First-principles data

Task: estimate the WC result for TiIrCoAl [F-43m] (at 8 GPa).
Answer: total magnetic moment per atom 0.2 μB per atom

Task: estimate the DFT (PBEsol) result for MgGeN2 [P3m1] (-3% uniaxial strain along [0001], other dimensions held).
Answer: theoretical energy gap 0.3 eV
Experimentally, MgGeN2 (Pna21) has a band gap of 4.28 eV (film, optical transmittance).

Task: estimate the DFT (PBEsol) result for MgHg2O3 [P3m1].
Answer: formation energy -1.0 eV/atom

Q: What does r2SCAN+D4 give for H3SBr [R3m] (-1.5% uniaxial strain along [1-100]) (remark: doubtful: it relaxed to a cell whose proportions differ from the given one's by over 8%)?
A: The theoretical energy gap is 4.9 eV.

Q: What does rev-vdW-DF2 give for AlNH$_{2}$ [Cm] (lattice parameters set to GaNH$_{2}$ values)?
A: The mean nearest-neighbour (NN) spacing is 1.329 Å and the avg. 1NN shell distance (Al site) is 1.620 Å.

Q: What does DFT (r2SCAN) give for TaRh$_{2}$ [Cmcm] (remark: without LO-TO splitting)?
A: The maximum zone-center phonon frequency (no LO-TO splitting) is 228 cm^-1.

Task: estimate the DFT (PBEsol) result for In3Al2N5 [I-4m2].
Answer: theoretical E$_{g}$ (direct) 0.499 eV
In experiments on Al0.40In0.60N (alloy, P63mc), the optical gap is 2.3 eV (film, 298 K, apparent gap, high residual carrier concentration, optical transmittance).

Task: estimate the DFT (PBEsol) result for chalcopyrite magnesium germanium phosphide (pressurized to 1.5 GPa).
Answer: theoretical energy gap 1.2 eV
As measured, MgGeP2 (sphalerite, F-43m) at ambient pressure has a band gap of 2.0 eV.

Task: estimate the hybrid DFT (HSE06) result for Cd2HgSeTe2 [Cm] (+1.12% shear strain between [001] and [010]).
Answer: theoretical E$_{g}$ (direct) 0.834 eV, E(ε) − E(0) 0.286 meV/atom and tangential stress 0.247 GPa

Task: estimate the r2SCAN+D3(BJ)-ATM result for VS$_{2}$IBr [P-1] (remark: doubtful).
Answer: directional harmonic mean hole mass ⟨1/m$_{h}$*⟩⁻¹ 2.571 m_0

Task: estimate the DFT (LDA) result for Sr2CdP2 [Cmc21] (remark: doubtful: it includes the strain energy of another functional's geometry).
Answer: formation energy -1.0 eV/atom

Task: estimate the DFT (r2SCAN) result for CuInSb [P3m1] (lattice parameters set to AuInSb values).
Answer: N(E) within ~0.2 eV of E$_{F}$ 0.450 states/eV per atom, mean Fermi velocity ⟨v$_{F}$⟩ 9.544 10⁵ m/s, directionally averaged bare plasma frequency 6.760 eV, intraband plasma frequency ω$_{p}$ (E ∥ ab) 6.796 eV, c-axis unscreened plasma energy 6.687 eV and bulk resistivity × MFP, directional mean 10.80 10⁻¹⁶ Ω m²

Q: What does DFT (PBEsol) give for YCu2Al3 [P6/mmm]?
A: The stiffness matrix element C33 is 218.2 GPa, the stiffness matrix element C44 is 84.28 GPa, the directionally averaged bare plasma frequency is 4.369 eV, the intraband plasma frequency ω$_{p}$ (E ∥ ab) is 4.525 eV, the c-axis unscreened plasma energy is 4.038 eV and the bulk resistivity × MFP, directional mean is 17.68 10⁻¹⁶ Ω m².

Q: What does SevenNet-0 (machine-learned potential) give for Nb8Mn [I4/mmm]?
A: The atomic volume is 18 Å³/atom.

Q: What does DFT (r2SCAN) give for HfTi2PtS8 [C2/m]?
A: The aggregate shear-wave velocity V$_{S}$ is 2.474 km s⁻¹ and the Debye temperature from elastic constants is 298.5 K.

Task: estimate the DFT (r2SCAN) result for NaSr2LiCl6 [R3].
Answer: calculated density 2.589 g/cm^3, mean nearest-neighbour (NN) spacing 2.688 Å, a-axis lattice constant 7.046 Å, lattice parameter c 18.70 Å and Li-site bond length averaged over the 6 nearest neighbours 2.643 Å

Task: estimate the DFT (r2SCAN) result for Y$_{2}$PdNiAl$_{4}$ [Amm2] (lattice parameters set to Y$_{2}$PdAuAl$_{4}$ values).
Answer: room-temperature resistivity 36 micro-ohm cm

Q: What does DFT (r2SCAN) give for zinc telluride [P6$_{3}$/mmc]?
A: The N(E) within ~0.4 eV of E$_{F}$ is 0.317 states/eV per atom.

Q: What does hybrid DFT (HSE06) give for Sc2PtO2 [I4/mmm]?
A: The theoretical energy gap is 0.0 eV.

Task: estimate the hybrid DFT (HSE06) result for cubic cesium tantalate.
Answer: atomic volume 14 Å³/atom

Q: What does DFT (PBEsol) give for InAlB2P4 [Pm]?
A: The atomic volume is 17 Å³/atom.

Q: What does PET-OMat-S (machine-learned potential) give for Sr2BiBr [R-3m]?
A: The highest Gamma-point phonon wavenumber of the calculated cell is 123.8 cm^-1.

Q: What does B3LYP give for CsKCd2Cl4Br2 [I4/mmm]?
A: The theoretical energy gap is 2.8 eV.

Q: What does DFT (r2SCAN) give for Sc$_{3}$Zr [Pm-3m]?
A: The N(E) within ~0.2 eV of E$_{F}$ is 1.566 states/eV per atom, the directionally averaged bare plasma frequency is 2.635 eV and the bulk resistivity × MFP, directional mean is 14.95 10⁻¹⁶ Ω m².

Q: What does DFT (PBEsol) give for LiCa$_{2}$NSe [P4/mmm]?
A: The electron effective mass m* is 0.31 m_0.

Q: What does DFT (PBEsol) give for WNi$_{2}$ [Immm]?
A: The polycrystalline Poisson's ratio ν (Hill average) is 0.318, the speed of sound (longitudinal, polycrystalline) is 5.585 km s⁻¹, the aggregate shear-wave velocity V$_{S}$ is 2.882 km s⁻¹ and the Debye temperature from elastic constants is 419.6 K.

Q: What does DFT (r2SCAN) give for selenium dioxide [P2$_{1}$2$_{1}$2$_{1}$]?
A: The atomic volume is 15 Å³/atom.
Experimentally, SeO2 (P42/mbc) has a volume of 14.58 Å³/atom (139 K, diffraction).

Q: What does DFT (r2SCAN) give for zircon-type yttrium arsenate [I4$_{1}$/amd]?
A: The atomic volume is 13 Å³/atom.
In the lab, it shows a volume of 12.40 Å³/atom (diffraction).

Task: estimate the DFT (r2SCAN) result for Zn$_{2}$RuGa$_{3}$ [R-3m].
Answer: out-of-plane (c-axis) ρλ product 21.41 10⁻¹⁶ Ω m²

Task: estimate the r2SCAN+rVV10 result for potassium hexafluorotantalate [Fm-3m].
Answer: relative energy vs. the R-3 polymorph 0.01 meV/atom

Q: What does DFT (PBEsol) give for TaMn$_{4}$Ru [F-43m] (remark: without LO-TO splitting)?
A: The maximum zone-center phonon frequency (no LO-TO splitting) is 313 cm^-1.

Q: What does HSE06+D3(BJ) give for Sn3ZrS7Te [P3m1] (remark: doubtful: it includes the strain energy of another functional's geometry)?
A: The formation energy is -0.8 eV/atom.